Simulation summary

At the r²SCAN level, ZnHg₂MgCd₂S₆ (space group Cm, No. 8) (-2% equibiaxial strain in (001)) shows a volume of 23.7 Å³ per atom.
At the r2SCAN+rVV10 level, NiPt₅Fe₂ intermetallic (space group I4/mmm, No. 139) shows a volume of 14.0 Å³ per atom.
According to SG4, ordered PbSe₀.₅Te₀.₅ (space group P-3m1, No. 164) has a volume of 38.2 Å³ per atom.
At the r²SCAN level, brookite TiO₂ (space group Pbca, No. 61) shows a volume of 10.7 Å³ per atom. In the lab, TiO2 (Pbca) shows a volume of 10.72 Å³/atom (diffraction).
According to HSE, the strontium telluride SrTe (space group P6₃/mmc, No. 194) (under 1.5 GPa pressure) has a volume of 36.5 Å³ per atom.
According to BLYP, W2N (space group P63/mmc) (+0.8% biaxial strain in the (0001) plane) has a volume of 12.9 Å³ per atom.
According to r²SCAN, InGa2 (space group C2/m) has a volume of 20.7 Å³ per atom.
According to vdW-DF2, InGaAl2Sb4 (space group I-4) has a volume of 34.2 Å³ per atom.
At the vdW-DF3-opt2 level, Nb₂CP₂ (space group C2/m, No. 12) shows a volume of 13.9 Å³ per atom.
According to PET-MAD-S 1.6 (machine-learned potential), ordered BeTe₀.₂₅Se₀.₇₅ (space group Amm2, No. 38) has a volume of 19.4 Å³ per atom.
According to SevenNet-0+D3(BJ) (machine-learned potential), Ga₃In₃SSe₅ (space group Cm, No. 8) (+1.5% equibiaxial strain in (001)) has a volume of 27.4 Å³ per atom.
According to rMS-RPBEl, Fe₂YGeSi (space group I4mm, No. 107) (remark: doubtful) has a volume of 15.4 Å³ per atom.
According to BEEF-vdW, the titanium molybdenum palladium germanide Ti₂MoPd₃Ge₃ (space group Amm2, No. 38) has a volume of 15.9 Å³ per atom.
According to BEEF-vdW, MgIrNiGa intermetallic (space group I-4m2, No. 119) (remark: doubtful: it relaxed to a cell whose proportions differ from the given one's by over 8%) has a volume of 14.0 Å³ per atom.
According to SevenNet-0 (machine-learned potential), Al₂AgO₃Br (space group Cm, No. 8) has a volume of 15.6 Å³ per atom.
At the r2SCAN+rVV10 level, FeIr4 (space group R-3m) shows a volume of 13.7 Å³ per atom.
At the LDA level, CGe₂Si₂ (space group Imm2, No. 44) shows a volume of 16.2 Å³ per atom.
At the HSE level, ordered Sr₀.₅Ca₀.₅Se₂ (space group P2/c, No. 13) shows a volume of 28.8 Å³ per atom.
At the r²SCAN level, PdAg₃ intermetallic (space group P6₃/mmc, No. 194) shows a volume of 16.6 Å³ per atom.
According to GGA-PBEsol, ordered Hg₀.₈Cd₀.₂Se₀.₄Te₀.₆ (space group Imm2, No. 44) has a volume of 32.0 Å³ per atom.
At the MS-PBEl level, TiIrCoAl intermetallic (space group F-43m, No. 216) (under 12 GPa pressure) shows a volume of 12.8 Å³ per atom.
According to r²SCAN, ordered Cd₀.₈Mg₀.₂Te (space group Imm2, No. 44) has a volume of 34.9 Å³ per atom.
At the EAM (force field) level, D022 Pd₃Ta (+1.2% [100] uniaxial strain) shows a volume of 15.7 Å³ per atom. Measurements on unstrained Pd3Ta (I4/mmm) find a volume of 15.01 Å³/atom (diffraction).
At the r2SCAN+SOC level, ordered MoGe₀.₅Si₁.₅ (space group Cm, No. 8) shows a volume of 13.8 Å³ per atom.